Computed values

| formula | symmetry | system | measured | method | volume [Å3/atom] |
|---|---|---|---|---|---|
| rosiaite-type lead metaantimonate | - | - | volume 14.49 Å³/atom (diffraction) | MACE-MPA-0 (machine-learned potential) | 15 |
| PtNiAl₃ | P3m1, #156 | at 8 GPa | - | DFT (LDA) | 14 |
| alpha-tin | - | - | volume 34.19 Å³/atom (diffraction) | PET-MAD-S 1.6 (machine-learned potential) | 36 |
| Sc3GaN4 | P4/mmm | - | - | DFT (r2SCAN) | 11 |